| Formula | Symmetry | Case | Theory | Remark | Result | measured |
|---|---|---|---|---|---|---|
| BaCuSn | C2/m | - | DFT-LDA | - | E_form -0.41 eV/atom | - |
| Heusler MnCo2Ge | - | - | optB86b-vdW | - | DOS within ~0.4 eV of EF 0.409 states/eV per atom; maximum atom-resolved spin moment 2.983 μB | ordered moment 3.25 μB (for Mn, XMCD) |
| NbWMoS6 | P3m1 | As_S defect (site 1 of 6), 1 out of 24 | vdW-DF2 | doubtful: it includes the strain energy of another functional's geometry | substitution energy 2.61 eV | - |
| TlNO2 | P3121 | (10-10) surface, 11.1 Å film | DFT-LDA | - | ionization energy 5.36 eV | - |
| HfTa4VC4 | P2/m | Va_Ta⁰ defect (site 1 of 2), 30 atoms per supercell, pure elements as reference | HSE06 hybrid DFT | doubtful: it includes the strain energy of another functional's geometry | ΔEf 6.07 eV | - |
| CuIrS2 | C2/m | - | HSE06 hybrid DFT | - | volume 16.9 Å³/atom | - |
| Nb4Rh | R-3m | v_Rh⁰ defect, simulation box of 35 atoms | N12 | - | DOS within ~0.4 eV of EF 0.997 states/eV per atom | - |
| BaMg2Sb2 | I4/mmm | v_Ba⁰ defect, 45 atoms per supercell, pure elements as reference | DFT-LDA | doubtful: it includes the strain energy of another functional's geometry | ΔEf 3.68 eV | - |